Computed values

Task: estimate the rSCAN result for trigonal CrMo7N8 (space group P3m1).
Answer: theoretical band gap 0.00 eV

Q: What does PBEsol give for smithsonite (CO3Zn) (space group R-3c)?
A: The lattice parameter along the a axis is 4.656 Å, the lattice parameter c is 14.87 Å, the density is 4.473 g/cm^3, the mean NN distance is 1.453 Å, the min. Zn–1NN distance is 2.102 Å and the longest center-to-vertex distance in the Zn coordination polyhedron is 2.102 Å.
As measured, CO3Zn (R-3c) has a = 4.66, c = 14.99 Å (smithsonite) and a density of 4.43 g/cm³ (smithsonite, calcite type, specific gravity).

Q: What does LDA give for Mg2HgIn2Sn (space group Pm)?
A: The average volume per atom is 22.2 A^3/atom.

Q: What does PET-MAD-S 1.6+D3(BJ) (machine-learned potential) give for hexagonal CsI6Mg2Rb (space group P-6m2) (remark: without LO-TO splitting)?
A: The highest phonon wavenumber at q = 0 (without LO–TO splitting) is 283 cm-1.

Task: estimate the LAK result for orthorhombic Mg2O6SnTi (space group Pmm2).
Answer: average volume per atom 13.4 A^3/atom

Q: What does PBE give for orthorhombic GaGe3Ni2 (space group C222_1)?
A: The lattice parameter along the a axis is 5.747 Å, the unit-cell parameter b is 10.95 Å and the lattice parameter c is 5.733 Å.

Q: What does PBEsol give for orthorhombic HfN4Ti2Zr (space group Pmmm) (-0.8% biaxial strain parallel to (010))?
A: The N(E) within ~0.2 eV of EF is 0.395 states/eV per atom, the strain energy is 2.794 meV per atom and the average in-plane stress (tensile positive) is -5.505 GPa.

Q: What does LDA give for tetragonal HgNa2O2 (space group I4/mmm) (remark: doubtful)?
A: The hole effective mass mh* harmonically averaged over directions is 1.714 m0.

Task: estimate the PBE result for MgPb2TeO6 (space group P4/mmm) (P4/mmm order with 67% unlike pairs).
Answer: average volume per atom 13.4 A^3/atom
In the lab, MgPb2TeO6 (Fm-3m) shows a volume of 12.79 Å³/atom (diffraction).

Task: estimate the r2SCAN result for trigonal Mo5N8W3 (space group P-3m1) (uniaxially strained by -3% along [1-100], zero transverse strain).
Answer: N(E) within ~0.4 eV of EF 0.338 states/eV per atom, strain energy 20.32 meV per atom and longitudinal stress in uniaxial tension (+) or compression (−) -21.75 GPa

Task: estimate the vdW-DF result for orthorhombic BaGaMg14 (space group Amm2) (+1% biaxial strain parallel to (010)).
Answer: theoretical band gap 0.00 eV

Q: What does SevenNet-l3i5+D3(BJ) (machine-learned potential) give for orthorhombic GeO8Si2Sn (space group Cmm2) (ε_[100] = -2%, uniaxial)?
A: The average volume per atom is 9.2 A^3/atom.

Q: What does PET-OMat-S (machine-learned potential) give for tetragonal N3Nb2Ti (space group I4/mmm)?
A: The G_VRH is 109.7 GPa, the Young's modulus (Voigt–Reuss–Hill average) is 291.2 GPa, the C11 is 446.1 GPa, the C12 is 272.6 GPa, the C13 is 148.8 GPa and the C33 is 498.1 GPa.

Task: estimate the PBE result for HfTa2Nb2N5 (space group I4mm) (-0.75% biaxial strain in the (001) plane).
Answer: average volume per atom 10.9 A^3/atom

Task: estimate the HSE06 result for a 2D form of MoSe4W.
Answer: E_vac − E_CBM 3.52 eV

Q: What does PBEsol give for orthorhombic Ag2O3 (space group Fdd2) (ε_[001] = -1%, uniaxial)?
A: The longest center-to-vertex distance in the Ag coordination polyhedron is 2.037 Å and the mean ε_trans is 0.291 %.

Q: What does PET-OMat-S (machine-learned potential) give for monoclinic AgInSSe (space group Cc)?
A: The compression modulus is 47 GPa.

Q: What does PBEsol give for Al3AsSb2 (space group Imm2) (remark: without LO-TO splitting)?
A: The highest phonon wavenumber at q = 0 (without LO–TO splitting) is 343 cm-1.

Task: estimate the PBE result for cubic MgO4Zn3 (space group P-43m).
Answer: average volume per atom 12.3 A^3/atom

Task: estimate the LDA result for tetragonal FePd6Pt (space group P4/mmm) (at the lattice parameters of FePtNi6).
Answer: magnetic moment 0.46 μB/atom

Task: estimate the r2SCAN+rVV10 result for Sn2SSe (space group Pmm2) (-1.5% uniaxial strain along [010], other dimensions held).
Answer: strain energy 2.800 meV per atom and longitudinal stress in uniaxial tension (+) or compression (−) -2.329 GPa

Q: What does LAK give for BaSr2Mn3O9 (space group P-3m1) (remark: not the ground state; doubtful)?
A: The N(E) within ~0.4 eV of EF is 0.125 states/eV per atom and the spin polarisation of the electronic states near the Fermi level is 15.18 %.

Task: estimate the PBEsol result for monoclinic CoGeNi2Si2 (space group Pm) (-1.5% biaxial strain parallel to (001)).
Answer: longest center-to-vertex distance in the Ge coordination polyhedron 2.689 Å and εzz (z normal to the (001) plane) 2.324 %

Task: estimate the PBE0@PBE result for α-O7P2Sn2 (+3% (001) biaxial strain, out-of-plane dimension fixed).
Answer: theoretical band gap 5.18 eV